Simulation summary

| formula | symmetry | case | method | computed band-gap energy [eV] | expt. |
|---|---|---|---|---|---|
| ScPdCdZn intermetallic | F-43m | in the unit cell of ScPdAuZn | WC | 0.00 | - |
| rubidium lead cadmium selenide (Rb2PbCd2Se4) | C2/m | +3% uniaxial deformation along [010] | WC | 1.21 | - |
| silver tin gallium fluoride (AgSnGaF6) | P312 | biaxial ε_∥ = -2%, (11-20) plane | HSE06 | 4.19 | - |
| Ni2B | I4/mcm | -1% biaxial strain in the (001) plane | r2SCAN | 0.00 | unstrained Ni2B (I4/mcm): band gap 0 eV (metallic, no gap) |
| LaScO3 | R3c | on the lattice of YScO3 | PBEsol | 4.31 | unstrained LaScO3 (Pnma): band gap 6.0 eV (onset of optical conductivity) |
| lutetium indium vanadium oxide (LuInV2O8) | I-4 | - | PBEsol | 2.01 | - |
| vanadium tungsten oxide (V2W2O11) | R-3m | in the unit cell of Ta2W2O11 | rVV10 | 0.65 | - |
| MgCdSi2As4 | I-4 | +2.4% uniaxial strain along [110], other dimensions held | PBE0-1/3 | 2.84 | - |
| ZrTaAl4 intermetallic | F-43m | - | HSE06 | 0.00 | - |
| Ta2Ti2CN3 | Pm | in the unit cell of Ta2W2CN3 | HSE06 | 0.00 | - |
| C2H3AgClN | P21/m | - | r2SCAN | 3.45 | - |
| Zr2N2S | P-3m1 | -2.4% strain along [0001], no Poisson relaxation | PBEsol | 0.55 | Zr2N2S (P63/mmc): optical gap 2.9 eV (film, nanostructure, 99 nm, ellipsometry) |
| magnesium lanthanum tin oxide (MgLa2SnO6) | R-3 | - | HSE06 | 5.99 | - |
| PdP2O6 | Pmna | +1.5% uniaxial deformation along [100] | HSE06 | 3.99 | - |
| SrCaSn2TeS3 | Pm | - | LC-ωPBE | 5.54 | - |
| potassium strontium arsenide (KSrAs) | F-43m | - | PBEsol | 1.00 | - |
| MgCdSeS | I41md | - | r2SCAN | 1.05 | - |
| copper cadmium tin telluride (Cu2CdSnTe4) | I-42m | -1.6% uniaxial deformation along [001] | revPBE0 | 1.36 | - |
| CaPtAs2O8 | C2/m | - | HSE06 | 3.31 | - |
| yttrium tungsten oxide (Y2W2O9) | P-1 | - | r2SCAN | 3.40 | - |
| Ge7STe6 | R-3m | - | revPBE0+SOC | 0.81 | - |
| zinc cadmium indium sulfide (Zn3Cd2In2S8) | F222 | biaxial ε_∥ = -3.6%, (001) plane | PBEsol | 1.23 | - |
| Mg2ZnO3 | P-6m2 | +2% biaxial strain in the (0001) plane, other dimensions held | LMBJ | 3.92 | - |
| zinc hafnium oxide (ZnHfO3) | R3c | - | HSE12 | 5.91 | - |